* Zn3CdTe2Se2 (space group Cmm2): DFT-PBEsol hole mass (harmonic mean over directions) 0.179 m_e, energy of mixing from Zn3CdTe4 and Zn3CdSe4 in the P-43m structure 19.51 meV/atom
* La2YAlO6 (space group P2_1): HSE06@PBE theoretical band gap 5.85 eV
* FeSi-type OsSi: DFT-PBE volume 13.8 Å³ per atom; vs observed: volume = 13.22 Å³/atom (diffraction)
* WMoSe4 (space group P-3m1), substitutional antimony on the tungsten site (Sb_W), 1 in 6: DFT (LDA) (remark: doubtful: it includes the strain energy of another functional's geometry) substitution energy 4.43 eV